DFT results

DFT-PBEsol gives a neutral H-site vacancy (site 1 of 2) in H2Mg2SiO5 (space group Cm, No. 8) (simulation box of 40 atoms) (remark: doubtful: a label or description may not fit the structure that was computed) a largest spin moment on one atom of 0.573 μB.
DFT-PBE predicts that a VNiSi(110) slab (space group F-43m, No. 216) (7.7 Å thick film) has a largest spin moment on one atom of 0.000 μB.
revPBE gives a 2D sheet of cobalt dichloride (space group P-3m1, No. 164) (2 layers thick) a largest spin moment on one atom of 2.465 μB.
DFT (r2SCAN) predicts that Ge incorporated on the Al sublattice (5-fold site) in aluminium oxide (space group R3m, No. 160) (substituted fraction x = 1/14) has a largest spin moment on one atom of 0.294 μB.
DFT-PBEsol gives W substituting for Nb in Li2TaNbO6 (space group R3) (1 in 4) (remark: doubtful) a largest spin moment on one atom of 0.590 μB.
DFT-PBEsol gives a (11-20) film of MgZnO2 (about 8 Å thick ({110} on the underlying cubic axes), with Cu for the outermost Zn) a largest spin moment on one atom of 0.538 μB.
DFT (r2SCAN) gives Li incorporated on the Ni sublattice in rocksalt nickel monoxide (doped with 12.5% lithium) (remark: not the ground state; doubtful) a largest spin moment on one atom of 1.592 μB.
PBEsol+U gives manganese monosulfide (space group R-3m, No. 166) a largest spin moment on one atom of 4.449 μB. In experiments on MnS (α, Fm-3m), the ordered moment is 5 μB (for Mn, 4.2 K).
DFT (r2SCAN) gives PbMnCl2I2 (space group P2/m) a largest spin moment on one atom of 4.519 μB.
HSEsol gives a sheet of MnI2 (space group P-3m1) (3 layers) (remark: not the ground state) a largest spin moment on one atom of 4.518 μB.
DFT-PBE predicts that LiNbO3-type manganese(II) titanate has a largest spin moment on one atom of 4.267 μB. In the lab, it shows an ordered moment of 3.9 μB (for Mn, 2 K, neutron diffraction).
DFT-PBE gives neutral interstitial H in ordered W0.75Mo0.25O3 (space group Pmm2, No. 25) (simulation box of 32 atoms) (remark: doubtful) a largest spin moment on one atom of 0.377 μB.
RPBE gives LiCrSSe (space group R3m) a largest spin moment on one atom of 2.973 μB.
DFT (r2SCAN) predicts that a Cs3CoF6(110) slab (space group Fm-3m, No. 225) (6.8 Å thick film) (remark: not the ground state) has a largest spin moment on one atom of 3.067 μB.
DFT (r2SCAN) predicts that N incorporated on the O sublattice (site 2 of 10) in Ta2NbVO10 (space group Pm, No. 6) (doped with 10% nitrogen) (remark: doubtful) has a largest spin moment on one atom of 0.537 μB.
DFT (r2SCAN) predicts that nickel aluminum oxide spinel has a largest spin moment on one atom of 1.584 μB.
HSEsol gives BaSrSbVO6 (space group Pm, No. 6) a largest spin moment on one atom of 0.521 μB.
DFT (r2SCAN) predicts that a neutral P-site vacancy (next to 4 Al) in ordered In0.5Al0.5P (space group P-4m2, No. 115) (simulation box of 32 atoms) has a largest spin moment on one atom of 0.054 μB.
DFT-PBEsol predicts that Ga substituting for Zn in zinc-blende ZnSe (space group F-43m) (1 in 16) has a largest spin moment on one atom of 0.208 μB.
DFT-PBEsol gives MgCoF4 (space group Cmmm, No. 65) a largest spin moment on one atom of 2.627 μB, a shear modulus (Hill average) of 41.05 GPa, a Young's modulus (Hill average) of 108.9 GPa, a Poisson's ratio (Hill average) of 0.326, a longitudinal speed of sound in a polycrystal of 6.381 km/s and a transverse speed of sound in a polycrystal of 3.241 km/s.
DFT-PBE gives a neutral Al-site vacancy (site 3 of 5) in ordered AlP0.2As0.8 (space group Cm, No. 8) (simulation box of 30 atoms) a largest spin moment on one atom of 0.114 μB.
HSEsol gives Mg incorporated on the Li sublattice (9-fold site) in trilithium antimonide (space group P6_3/mmc, No. 194) (doped with 1.85% magnesium) a largest spin moment on one atom of 0.040 μB.
PBE+U gives sodium hexafluorocobaltate (space group Fm-3m, No. 225) a largest spin moment on one atom of 3.232 μB.
DFT-PBE predicts that a 2D sheet of MnPtSe3S has a largest spin moment on one atom of 3.023 μB and an energy of mixing from MnPtS4 and MnPtSe4 as such sheets of 0.995 meV/atom.